Within PET-OMAD-S (machine-learned potential), Ag2Cd (I4/mmm) (+0.75% biaxial strain in the (001) plane) is found to have a mean atomic volume of 18 Å^3/atom.
Within PET-OMat-S+D3(BJ) (machine-learned potential), antifluorite Na2S (Fm-3m) (-0.5% biaxial strain in the (001) plane) is found to have a mean atomic volume of 22 Å^3/atom. Experiment gives unstrained Na2S (Fm-3m) a volume of 23.39 Å³/atom (diffraction).
InGaAl2O6 (R3) (at 6 GPa) was studied in DFT (PBE), where its dilatation ΔV/V equals -2.861 %.
zinc orthosilicate (I4̄2d, tetragonal) was studied in r2SCAN meta-GGA, where its formation energy equals -2.2 eV per atom. Experiment gives Zn2SiO4 (R-3) a formation enthalpy of -1643.1 kJ/mol (298 K).
AlGaLu₂O₆ (Cm, monoclinic) was studied in DFT (PBEsol), where its mean distance d_avg of the 6 nearest atoms from the Lu site equals 2.195 Å.
Within DFT (PBE), beta-trisilicon tetranitride (+1.2% uniaxial strain along [1-100]) is found to have a static relative permittivity of 8. In experiments on unstrained Si3N4 (β, P63/m), the static permittivity is 9.12 (at 10 GHz).
A freestanding sheet of ordered NbSe₁.₅S₀.₅ (+0.75% biaxial strain in its plane) was studied in DFT (PBE), where its density of states within about 0.2 eV of the Fermi energy equals 0.854 states/eV per atom, its E(ε) − E(0) equals 1.297 meV per atom and its avg. in-plane σ_2D (tension > 0) equals 0.888 N/m.
Within r2SCAN meta-GGA, L10 NiCu (P4/mmm) is found to have a Fermi velocity averaged over the Fermi surface of 3.218 10⁵ m/s.
Within PBEsol+D3(BJ), GaAl3P3As (Cm) is found to have a calculated E_g of 1.3 eV.
Within LDA+SOC, 1T-SnSe2 (P-3m1) (+2% biaxial strain in the (0001) plane) is found to have an E(ε) − E(0) of 6.135 meV per atom and a mean in-plane normal stress in the tension-positive convention of 1.898 GPa.
Mo₃Ta₂ZrC₆ (P2/m, monoclinic) was studied in DFT (PBEsol), where its unit cell dimension a equals 5.422 Å, its unit-cell edge length b equals 3.121 Å, its unit cell dimension c equals 7.678 Å, its ρ_calc equals 10.39 g cm⁻³, its mean distance to the closest neighbouring atom equals 2.176 Å and its lattice angle β of the conventional cell equals 90.16 °.
MnCrTe₂ (P3̄m1, trigonal) was studied in SevenNet-l3i5 (machine-learned potential), where its formation energy equals -0.1 eV per atom.
Bi₂Ni (P31m, trigonal) was studied in DFT (PBE) (remark: without LO-TO splitting), where its maximum zone-center phonon frequency (no LO-TO splitting) equals 204 cm^-1.
Within DFT (PBEsol), AuTi₃C (Pm3̄m, cubic) (on the lattice of Ti3TlC) (remark: without LO-TO splitting) is found to have a maximum zone-center phonon frequency (no LO-TO splitting) of 655 cm^-1.
WSnLi₂O₆ (R3, rhombohedral) was studied in PET-OMat-S (machine-learned potential) (remark: without LO-TO splitting), where its maximum zone-center phonon frequency (no LO-TO splitting) equals 830 cm^-1.
HfSi₂O₆ (C222, orthorhombic) (+2% uniaxial strain along [010], other dimensions held) was studied in HSE06@PBE, where its calculated E_g equals 6.5 eV.
AlGaIn₂N₄ (Cm, monoclinic) was studied in GW (G0W0 from PBE), where its calculated E_g equals 1.4 eV.
Within GFN1-xTB (tight binding), InB₇P₈ (P6̄m2, hexagonal) is found to have a mean atomic volume of 17 Å^3/atom.
Within DFT (PBEsol), ZnHfO3 (R3c) (+3% shear strain between [11-20] and [0001]) (remark: doubtful) is found to have a reciprocal of the direction-averaged inverse hole effective mass of 2.788 m0.
ordered Ga₀.₂Al₀.₈As (R3m, rhombohedral) (+1% biaxial strain in the (11-20) plane) was studied in GFN1-xTB (tight binding), where its mean atomic volume equals 22 Å^3/atom.
Hf₂GeSiO₈ (I4̄, tetragonal) was studied in DFT (PBEsol), where its Hill-averaged shear modulus G_H equals 104.0 GPa, its Hill-averaged Young's modulus equals 273.5 GPa, its C11 equals 442.6 GPa, its C12 equals 196.3 GPa and its C13 equals 150.2 GPa.
Within DFT (PBE), AlFeBi₂O₆ (R3, rhombohedral) (+1.6% biaxial strain in the (11-20) plane) is found to have a magnetic moment of 0.5 μB per atom.
Within r2SCAN meta-GGA, Cd₂AsI (P6̄m2, hexagonal) (at 2 GPa) is found to have a density of states within about 0.2 eV of the Fermi energy of 0.185 states/eV per atom and a Fermi velocity averaged over the Fermi surface of 4.923 10⁵ m/s.
Within MACE-MPA-0 (machine-learned potential), Al₂GaInS₆ (P3̄m1, trigonal) is found to have a mean atomic volume of 20 Å^3/atom.